cubic Zr-Pd-Sn compound ZrPdSn (F4̄3m, cubic) by GW (G0W0@PBEsol) → computed band-gap energy 0.70 eV
trigonal mercury(II) chloride (HgCl₂) (P3m1, trigonal), constrained to the HgBr₂ lattice by DFT-HSE06 → computed band-gap energy 3.32 eV; vs experiment: unstrained HgCl2 (Pnma): band gap = 4.4 eV
trigonal SbAl₃As₄ (P3m1, trigonal) by SOGGA → computed band-gap energy 0.00 eV
monoclinic zinc tungstate by DFT-HSE06 → computed band-gap energy 4.41 eV
monoclinic magnesium cadmium zinc sulfide (MgCdZn₂S₄) (Cm, monoclinic), +2.4% biaxial strain parallel to (001), zero out-of-plane strain by DFT-HSE06 → computed band-gap energy 2.91 eV
orthorhombic Sr-Sc-In-Ga compound Sr₂Sc₂InGa (Imma, orthorhombic) by rev-vdW-DF2 → computed band-gap energy 0.00 eV
monoclinic Cu₂CdTiS₂Se₂ (C2, monoclinic) by HISS+SOC → computed band-gap energy 1.98 eV
tetragonal magnesium mercury fluoride (MgHgF₄) (P4/mmm, tetragonal) by DFT-PBEsol → computed band-gap energy 2.01 eV
tetragonal Rb₂HgSiSe₄ (I4̄2m, tetragonal) by BLYP → computed band-gap energy 1.70 eV
tetragonal strontium calcium bromide (Sr₃CaBr₈) (I4/mmm, tetragonal) by r²SCAN+rVV10 → computed band-gap energy 4.61 eV
double perovskite Ba₂ScTaO₆ (Fm3̄m, cubic) by GW (G0W0@HSE06) → computed band-gap energy 5.26 eV; vs experiment: band gap = 4.66 eV (powder, diffuse reflectance)
rhombohedral indium gallium aluminum nitride (InGaAl₃N₅) (R3m, rhombohedral) by DFT-HSE06 → computed band-gap energy 2.45 eV
monoclinic Cd₃In₂GaP₃Se₃ (Cm, monoclinic) by rMS-RPBEl → computed band-gap energy 0.77 eV
monoclinic magnesium zinc oxide (Mg₃ZnO₄) (C2/m, monoclinic), -1.5% isotropic strain within the (100) plane by DFT-HSE06 → computed band-gap energy 5.30 eV
CdMgZnS3 (Cc) by DFT-HSE06 → computed band-gap energy 3.18 eV
Ga3P2As (P3m1), -1.5% biaxial strain in the (0001) plane by PBE0@PBE → computed band-gap energy 2.52 eV
ZrS2 (R-3m), +2% biaxial strain in the (0001) plane by HSE06+D3(BJ) → computed band-gap energy 1.69 eV; vs experiment: unstrained ZrS2 (P-3m1): band gap = 1.7 eV
orthorhombic neodymium iron silicide (NdFeSi₃) (Fmm2, orthorhombic) by PBEsol+DMFT (remark: 4f levels left out) → computed band-gap energy 0.00 eV
Ag2In2TeSe3 (C2) by HISS → computed band-gap energy 1.39 eV
monoclinic indium gallium phosphide (InGa₂P₃) (C2/m, monoclinic) by BLYP → computed band-gap energy 0.71 eV
hexagonal magnesium zinc oxide (MgZnO₂) (P6₃mc, hexagonal), under 6 GPa pressure by TPSSh → computed band-gap energy 2.78 eV; vs experiment: MgZnO2 (alloy, P63mc): band gap = 4.5 eV (film)
c-boron arsenide by mBJ → computed band-gap energy 1.76 eV; vs experiment: band gap = 1.82 eV (cubic (zinc blende), single crystal, 300 K, UV-visible absorption)
orthorhombic LaPd₂SbAs (Cmcm, orthorhombic) by rev-vdW-DF2 → computed band-gap energy 0.00 eV
hexagonal Mg-Ir-Au-Sn compound Mg₄IrAuSn₂ (P6̄m2, hexagonal) by rVV10 → computed band-gap energy 0.00 eV